Calculated properties

orthorhombic ZrSi2O6 in C222, at 3 GPa by GGA-PBEsol => cell volume per atom 16.7 Å^3/atom
hexagonal Cs3Cl2I in P-6m2 by MACE-MPA-0 (machine-learned potential) (remark: without LO-TO splitting) => top zone-centre optical mode 148 cm-1
cubic GaP in Pa-3 by PET-OMAD-S (machine-learned potential) (remark: without LO-TO splitting) => top zone-centre optical mode 363 cm-1; vs experiment: GaP (F-43m): highest zone-centre phonon 366 cm⁻¹ (300 K, infrared reflectivity)
GaAl3O6 in R-3, +1% biaxial strain in the (0001) plane by GGA-PBEsol => frequency of the lowest Γ-point optical mode (negative values denote imaginary frequencies) 208.2 cm-1, direction-averaged optical dielectric constant 3.404, mean long-wavelength refractive index 1.845, optical anisotropy Δn (ne − no) 0.012
gamma-AlTi in P4/mmm by DFT-LDA => bulk modulus B 128 GPa; vs experiment: AlTi (γ, P4/mmm): bulk modulus 110 GPa (298 K)
monoclinic Ni3CoGe2Si2 in Pm by GGA-PBEsol => cell volume per atom 12.4 Å^3/atom
CdSnO3 in R32, +3% biaxial strain in the (11-20) plane by GGA-PBE => computed energy gap 0.32 eV; vs experiment: unstrained CdSnO3 (Pnma): band gap 3.0 eV (powder)
cubic Cr4NiMgO8 in F-43m by GGA-PBEsol => ΔEf -1.89 eV/atom
MgCd2S3 in P63mc, +2% biaxial strain in the (10-10) plane by GGA-PBE => computed smallest direct gap 1.433 eV
tetragonal Zn2AgOH3 in P4/mmm by GGA-PBEsol => ρ_calc 5.574 g/cm^3, mean nearest-neighbour distance 1.979 angstrom, unit-cell edge length a 3.957 angstrom, length of lattice vector c 4.901 angstrom, Zn-site bond length averaged over the 4 nearest neighbours 1.979 angstrom
Li3Hf2Ir3B in R3m by GGA-PBEsol => ΔEf -0.40 eV/atom
trigonal Cd4S2SeTe in P3m1 by HSE06 hybrid DFT => computed smallest direct gap 0.528 eV
tetragonal Cr2MgO4 in I41/amd, (001) plane strained biaxially by +3% by DFT-LDA => total magnetic moment per atom 0.00 μB per atom
orthorhombic TiLaSi2 in Pmn21 by GGA-PBEsol => DOS within ~0.2 eV of EF 0.659 states/eV per atom
iodargyrite (AgI) by GFN1-xTB (tight binding) => frequency of the lowest Γ-point optical mode (negative values denote imaginary frequencies) 30.31 cm-1
orthorhombic TaScBa2O6 in Pmm2, +3% [100] uniaxial strain, lateral dimensions fixed by GGA-PBE (remark: doubtful) => conduction-band effective mass 0.59 m0
tetragonal CuAgIn2Cl8 in P-4 by HSEsol => computed energy gap 2.93 eV
clinoenstatite-type MgGeO3, at 1.5 GPa by TPSS => conduction-band effective mass 0.34 m0
orthorhombic Sn2ZnO5 in Cmcm by PBE0@PBE => computed energy gap 3.20 eV
cubic SnZn2Ag in F-43m by MACE-MPA-0 (machine-learned potential) (remark: without LO-TO splitting) => top zone-centre optical mode 89 cm-1
orthorhombic GaInPSb in Pmm2, (001) plane strained biaxially by +1% by CHGNet 0.3.0 (machine-learned potential) (remark: doubtful: it relaxed to a cell whose proportions differ from the given one's by over 8%) => energy difference ΔE with respect to the unstrained lattice 0.443 meV atom⁻¹, average in-plane stress (tensile positive) 0.274 GPa
monoclinic ordered Ge0.375Si0.625 in Cm by r2SCAN meta-GGA (remark: doubtful) => conduction-band effective mass 0.27 m0
Ta2Cu in P4/mmm by GGA-PBE => ΔEf 0.67 eV/atom
trigonal Ti2SrSi2 in P-3m1 by GGA-PBE => ρ_calc 3.309 g/cm^3, mean nearest-neighbour distance 2.719 angstrom, unit-cell edge length a 4.246 angstrom, length of lattice vector c 7.699 angstrom, Ti-site bond length averaged over the 4 nearest neighbours 2.592 angstrom